First-principles data

The (10-10) surface of alpha-Hg in R-3m was studied in r²SCAN+rVV10, where its surface energy σ equals 0.52 J/m².

Within r²SCAN, against HSE06's band edges, interstitial H in KVO3 in Pbcm, No. 57 is found to have a defect formation energy of the +1 hydrogen interstitial at the valence band edge with respect to gaseous H2 of -2.23 eV.

The (11-1) surface of Cd30SnSe21S11 in Cm was studied in r²SCAN+rVV10, where its surface energy σ equals 0.52 J/m².

Within DFT-r2SCAN, ordered AlSe0.5S0.5 in R3m, No. 160 is found to have a mean atomic volume of 24.3 Å^3/atom.

Within r²SCAN+U, Ba2Sr6AlV3O16 in P-1, No. 2 is found to have a mean atomic volume of 13.5 Å^3/atom.

The (10-11) surface of AlB2-type LuB2 in P6/mmm was studied in DFT-r2SCAN, where its surface energy σ equals 2.19 J/m².

Ni3SbAs in P-6m2, No. 187 was studied in DFT-r2SCAN, where its mean atomic volume equals 14.2 Å^3/atom.

CdInAlGeN4 in Pc, No. 7 was studied in G0W0 with spin-orbit coupling, where its calculated energy band gap equals 2.71 eV.

Li2Sc2Zr5N8 in P3m1, No. 156 was studied in DFT-PBEsol, where its total magnetic moment per atom equals 0.00 μB/atom.

Zr3PS4 in R-3m, No. 166 was studied in DFT-PBEsol, where its G equals 23 GPa and its Young's modulus of elasticity equals 57 GPa.

Within DFT-r2SCAN, Sr2ZnScAsO3 in P4/nmm, No. 129 is found to have a formation energy from the elements of -2.62 eV per atom.

Within r²SCAN+rVV10, HoSbO4 in P-1, No. 2 is found to have a G of 72 GPa and a Young's modulus of elasticity of 189 GPa.

Within r²SCAN+D4, NbO2Br in Pnma, No. 62 is found to have a K0 of 34 GPa.

Within the Hubbard-I limit (on PBEsol, with multiplets scaled to measurement), DyAlO3 in Pnma, No. 62 is found to have a valence of the f ion in the Hubbard-I limit of 3 and a VB → f electron transfer energy in the Hubbard-I limit of 5.7 eV.

TiSiAs in P4/nmm was studied in DFT-r2SCAN, where its G equals 101 GPa and its Young's modulus of elasticity equals 243 GPa.

Within HSE06+D3, Rb2BaO2 in P2_12_12_1, No. 19 is found to have a calculated minimum direct band gap of 2.98 eV, a calculated band gap with SOC of 2.95 eV, a mass density of 4.88 g/cm^3 and an energy relative to the most stable decomposition products of 24 meV per atom.